Calculated properties

* Al4PtIr3 (R-3m): PET-OMat-S (machine-learned potential) (remark: without LO-TO splitting) highest zone-center phonon 326 cm-1
* Bi4As2Se3 (P-3m1): LDA (remark: doubtful: it includes the strain energy of another functional's geometry) formation energy -0.18 eV/atom
* Al2Au2Cd2Sr (R-3m): GGA-PBEsol density of states within about 0.2 eV of the Fermi level 0.413 states/eV per atom
* Ti3Ca4O10 (I4/mmm), at a pressure of 10 GPa: HSE calculated band gap 3.46 eV
* CoMo2Ti (Imm2), up-up-down-down magnetic structure: OFR2 magnetic moment 0.00 μB/atom
* MgSb2O6 (P-31m): optB88-vdW+U calculated smallest direct gap 2.627 eV [observed: MgSb2O6 (P42/mnm): optical gap 4.3 eV (powder, optical)]
* Ni3Pd3GeSi5 (P4mm), -1.2% strain applied along the [110] axis: LDA calculated band gap 0.00 eV
* Mn2Ag5Sb (I4/mmm), at the lattice parameters of Pd5Mn2Sb: GGA-PBEsol density of states within about 0.2 eV of the Fermi level 0.634 states/eV per atom, largest spin moment on one atom 3.571 μB